First-principles data

We ran r2SCAN on the (010) face of MgRhSi2 in Cmcm, no. 63 (13.4 Å thick) and found that its mean density of states in a window of roughly ±0.2 eV centred on EF is 0.258 states/eV per atom.

When the neutral As self-interstitial in In3PAs2 in P-3m1, no. 164 (24-atom supercell) is calculated with r2SCAN (remark: doubtful: a label or description may not fit the structure that was computed), the mean density of states in a window of roughly ±0.4 eV centred on EF is 0.328 states/eV per atom.

We ran r2SCAN on orthorhombic perovskite scandium orthoaluminate and found that its a-axis length is 5.223 Å, its cell parameter along the b axis is 7.212 Å and its lattice constant c is 4.928 Å. In the lab, ScAlO3 (Pnma) shows a = 5.232, b = 7.205, c = 4.937 Å (283 K, diffraction, on the paper's own axes).

We ran HISS+SOC on the (11-20) face of In3AlAs2Sb2 in P3m1, no. 156 (4.4 Å thick) and found that its electron affinity (EA) is 3.50 eV.